First-principles data

According to PBEsol, from the optical spectrum, Pt6Sr4O19 [I23] (wavelength: 633, thickness: 10) has a Drude plasma energy ħω_p of 0.83 eV.

At the r2SCAN, from the optical spectrum level, AlLa2I3 [P-3m1] shows a Drude plasma energy ħω_p of 1.41 eV.

According to PBEsol, from the optical spectrum, Nb3La2O9 [Imma] (wavelength: 633, thickness: 10) has a Drude plasma energy ħω_p of 2.75 eV.

At the r2SCAN, from the optical spectrum level, In5Pt3Cs9 [P-6m2] (wavelength: 633, thickness: 10) shows a Drude plasma energy ħω_p of 2.49 eV.

According to r2SCAN, from the optical spectrum, Cu8H [P-3m1] has a Drude plasma energy ħω_p of 8.01 eV.

According to r2SCAN, from the optical spectrum, Re2MoTa [Fm-3m] has a Drude plasma energy ħω_p of 5.79 eV.

According to r2SCAN, from the optical spectrum, AlPtSi [F-43m] has a Drude plasma energy ħω_p of 7.27 eV.

According to PBEsol, from the optical spectrum, In3La4 [R-3] (wavelength: 350, thickness: 10) has a Drude plasma energy ħω_p of 1.67 eV.

At the r2SCAN, from the optical spectrum level, Li5MgHf18N24 [P-3m1] shows a Drude plasma energy ħω_p of 5.41 eV.

According to r2SCAN+rVV10, from the optical spectrum, YCa2S3 [P-3m1] has a Drude plasma energy ħω_p of 3.46 eV.

According to r2SCAN, from the optical spectrum, BiY2O2 [I4/mmm] has a Drude plasma energy ħω_p of 4.81 eV.

According to r2SCAN, from the optical spectrum, NbCaN2 [R-3m] has a Drude plasma energy ħω_p of 4.93 eV.

According to r2SCAN, from the optical spectrum, Cu2LiS2 [I-42d] has a Drude plasma energy ħω_p of 3.91 eV.

According to r2SCAN, from the optical spectrum, ZnCu6Ge2 [P-62m] has a Drude plasma energy ħω_p of 6.59 eV.

At the r2SCAN, from the optical spectrum level, Sc6Sb2TeI6 [P-3m1] shows a Drude plasma energy ħω_p of 2.77 eV.

At the r2SCAN, from the optical spectrum level, Nd7Cu8O16 [I4/mmm] shows a Drude plasma energy ħω_p of 2.56 eV.

At the r2SCAN, from the optical spectrum level, Al4Ga4Cu3Ni [R3m] shows a Drude plasma energy ħω_p of 6.07 eV.

At the r2SCAN+rVV10, from the optical spectrum level, Nb3TiAg8Sr3O13 [C2] (wavelength: 633, thickness: 10) shows a Drude plasma energy ħω_p of 3.15 eV.

At the r2SCAN+rVV10, from the optical spectrum level, Cs5Na4Bi [P4/m] (wavelength: 555, thickness: 200) shows a Drude plasma energy ħω_p of 1.29 eV.

According to r2SCAN, from the optical spectrum, Ta3Ti3N7 [R3] has a Drude plasma energy ħω_p of 2.11 eV.

At the PBEsol, from the optical spectrum level, Ga9Cu37Si6 [R3m] (wavelength: 633, thickness: 10) shows a Drude plasma energy ħω_p of 3.28 eV.

At the PBEsol, from the optical spectrum level, Al5Zn [P63/mmc] (wavelength: 633, thickness: 10) shows a Drude plasma energy ħω_p of 8.78 eV.

At the r2SCAN+rVV10, from the optical spectrum level, Sc4As3Te [Cmmm] shows a Drude plasma energy ħω_p of 3.64 eV.

At the r2SCAN, from the optical spectrum level, ScTiN2 [R-3m] shows a Drude plasma energy ħω_p of 5.74 eV.

According to r2SCAN, from the optical spectrum, Cu2Na4GeSbS2 [I4/mmm] has a Drude plasma energy ħω_p of 4.77 eV.

At the r2SCAN, from the optical spectrum level, Ho8Bi3O8Te [C2/m] shows a Drude plasma energy ħω_p of 2.96 eV.

At the PBEsol, from the optical spectrum level, Be12SiB6 [Pmm2] (wavelength: 633, thickness: 10) shows a Drude plasma energy ħω_p of 4.43 eV.

According to r2SCAN, from the optical spectrum, Th3CaP4 [Pm-3m] has a Drude plasma energy ħω_p of 4.17 eV.

According to r2SCAN, from the optical spectrum, purple plague (gold dialuminide) [Fm-3m] has a Drude plasma energy ħω_p of 7.72 eV.

According to r2SCAN, from the optical spectrum, Fe2Ti2Ba2As4O [I4/mmm] has a Drude plasma energy ħω_p of 2.07 eV. Experimentally, Fe2Ti2Ba2As4O (I4/mmm) has a plasma energy of 2.68 eV (roughly, in the basal plane, at 300 K, from two-Drude fits to optical conductivity, on a single crystal).

According to r2SCAN, from the optical spectrum, ZnCuSe2 [P3m1] has a Drude plasma energy ħω_p of 2.67 eV.

At the r2SCAN, from the optical spectrum level, Al4Ga4Au3Cu [P-43m] shows a Drude plasma energy ħω_p of 6.73 eV.